Calculations on In2GaSn3 (space group I-4m2) with PET-OMAD-S (machine-learned potential) yield a highest phonon frequency at q = 0 for the cell used in the calculation of 152.0 1/cm.

Calculations on YAlScGaN4 (space group Cm) with LDA yield an effective mass of electrons of 0.43 m0.

Calculations on the (010) surface of BaNCSCl (space group P21/m) (4.6 Å film) with HSE06@PBE yield a calculated min. direct gap of 5.368 eV.

With GGA-PBEsol, we obtain for a neutral Lu vacancy in YLu2F9 (space group P-3m1) (36-atom cell) a total magnetization of the cell of 1.001 μB and a max. atomic spin moment m_s of 0.400 μB.

Calculations on FeB-type TiSi (space group Pnma) with GGA-PBE yield a length of lattice vector a of 6.532 Å, a b of 3.650 Å, a lattice constant c of 5.008 Å, a calculated density of 4.226 g/cm^3, an average nearest-neighbor distance ⟨d_NN⟩ of 2.488 Å and a shortest interatomic distance d_min of 2.407 Å. When TiSi (Pnma) is measured, a = 6.55, b = 3.64, c = 4.99 Å (published cell of synthetic TiSi, on the paper's own axes) and the density is 4.32 g/cm³ (orthorhombic, theoretical density).

Calculations on substitutional rubidium on the barium site in BaAgBi (space group P6_3/mmc) (sublattice concentration 1/8) with r²SCAN yield a substitution energy E_sub of 1.7 eV.

Calculations on a nanosheet of BiSbSe2Te (space group C2/m) (thickness of 2 layers) with PBE+D3 yield a valence band maximum below the vacuum level of 5.1 eV.

With GGA-PBEsol, we obtain for a neutral indium monovacancy (site 1 of 2) in super-Cmcm InSb (indium-rich, 24 atoms/cell) a formation energy of 0.9 eV.

Calculations on the Ga3Al2AsSb4(010) surface (space group Cm) (8.6 Å thin film) with LDA yield an E_vac − E_CBM of 4.2 eV.

With GGA-PBEsol, we obtain for substitutional arsenic on the phosphorus site (next to 3 Ta and 3 W) in TaWMoP3 (space group P3m1) (sublattice concentration 1/12) (remark: doubtful: it includes the strain energy of another functional's geometry) a substitution energy E_sub of 1.0 eV.

Calculations on the Sc2InN3(10-10) surface (space group P-3m1) (8.4 Å thin film) with GGA-PBE yield a calculated min. direct gap of 0.332 eV.

With LDA, we obtain for CoIrNi2Si8 (space group R-3m) (remark: doubtful: it includes the strain energy of another functional's geometry) a ΔH_mix relative to CoNiSi4 (R-3m) and IrNiSi4 (R-3m) of 9.310 meV atom⁻¹.